Calculated properties

Calculations on Ni2FeTe2 (space group P21/m, no. 11) with r2SCAN meta-GGA yield a calculated bandgap of 0.00 eV.
Calculations on marcasite-type OsP2(110) surface with r2SCAN meta-GGA yield a specific surface energy of 2.12 J/m^2.
With r2SCAN meta-GGA, we obtain for Mg4Nb2O9 (space group P-3c1) a clamped-ion permittivity ε∞ computed with the r2SCAN functional of 3.80.
With HSE (32% exact exchange), we obtain for Al12Ga33In3N48:C an energy referenced to the fully relaxed bulk binaries of 34 meV per cation.
Calculations on threefold oxygen vacancy next to both dopants in (Nb, Si) co-doped HfO2 at Δμ(O) = −3.4 eV with VASP (PBEsol, Makov-Payne) yield a relaxation energy for the first trapped electron of 0.860 eV, an optical trap depth of the first electron of 2.53 eV, an effective correlation energy U of 0.462 eV and an E_binding of 0.389 eV.
Calculations on LuCu2Si2(103) surface (space group I4/mmm, no. 139) with r2SCAN meta-GGA (remark: on (103), nearest to Cu and Si) yield a r2SCAN dissociative adsorption energy of NH3 (adjacent fragments) of -0.69 eV.
Calculations on Ca2Al2GeO7 (space group P-421m, no. 113) with r2SCAN meta-GGA yield a formation energy of -2.98 eV atom⁻¹.
With r2SCAN meta-GGA, we obtain for La7Sn3C2 (space group I4/mmm, no. 139) a net magnetic moment μ of 0.00 Bohr magnetons per atom.
Calculations on RbSrBr3 (space group Pnma) with an estimate of Eu²⁺'s light (r2SCAN+U ΔSCF and a learned potential's force constants, scaled to measurement) yield a Eu²⁺ 5d-4f PL energy (est.) of 2.89 eV.
With r2SCAN+rVV10, we obtain for Ta7Mo2Tl(001) surface (space group P4/nmm, no. 129) an electron work function of 4.07 eV.
With HSE06 hybrid DFT, we obtain for alpha-MgCl2 a calculated Eg (direct) of 6.97 eV. As measured, MgCl2 (R-3m) has a band gap of 7.5 eV (estimated from Cl K X-ray emission and absorption spectra).
With GW (G0W0@r2SCAN), we obtain for LuYAl2O6 (space group R3, no. 146) a calculated bandgap of 8.09 eV.